DFT results

orthorhombic UO<sub>2</sub>Br [Cmcm, orthorhombic] by r²SCAN+D3(BJ) → V/N 20.8 A^3/atom [measured: volume = 20.63 Å³/atom (diffraction)]
triclinic C<sub>16</sub>H<sub>4</sub>Cl<sub>4</sub>N<sub>4</sub> [P-1, triclinic] by r²SCAN+D3(BJ) → V/N 12.5 A^3/atom [measured: volume = 12.89 Å³/atom (296 K, diffraction)]
TaTiCoIn [P4mm] by PET-OMat-S (machine-learned potential) → V/N 16.6 A^3/atom
Ti2PtSiGe [I4/m] by r²SCAN+SOC → V/N 15.2 A^3/atom
VGaO3 [R3c] by PBEsol → V/N 9.9 A^3/atom
orthorhombic Ga<sub>4</sub>Al<sub>3</sub>P<sub>3</sub>As<sub>4</sub> [Imm2, orthorhombic] by SevenNet-0 (machine-learned potential) → V/N 22.4 A^3/atom
monoclinic C<sub>2</sub>N<sub>4</sub>O<sub>4</sub>S<sub>3</sub> [C2/c, monoclinic] by HSE06+D3 → V/N 15.7 A^3/atom [measured: volume = 15.61 Å³/atom (293 K, diffraction)]
B7NP6 [R3m] by r²SCAN → V/N 10.9 A^3/atom
monoclinic CuAg<sub>5</sub>As<sub>2</sub>S<sub>8</sub> [C2, monoclinic] by HSE06 → V/N 22.1 A^3/atom
orthorhombic Hf<sub>3</sub>NbO<sub>8</sub> [Cmmm, orthorhombic], [010] axis strained uniaxially by +1.5% by r²SCAN → V/N 10.8 A^3/atom
Zr2W3TiC6 [P4mm] by PET-OMat-S (machine-learned potential) → V/N 11.2 A^3/atom
TiNb3CN3 [P3m1], +1.6% biaxial strain in the (0001) plane by r²SCAN → V/N 10.9 A^3/atom
trigonal Ga<sub>3</sub>B<sub>5</sub>N<sub>5</sub>As<sub>3</sub> [P3m1, trigonal] by rev-vdW-DF2 → V/N 11.7 A^3/atom
BeNa2SiTeSe3 [P1] by PBEsol → V/N 24.5 A^3/atom
ZrAl3-type Pd<sub>3</sub>In [I4/mmm, tetragonal] by r²SCAN → V/N 16.1 A^3/atom
monoclinic Hg<sub>2</sub>Cd<sub>4</sub>S<sub>2</sub>Te<sub>3</sub>Se [Cm, monoclinic] by PET-OMat-S+D3(BJ) (machine-learned potential) → V/N 30.6 A^3/atom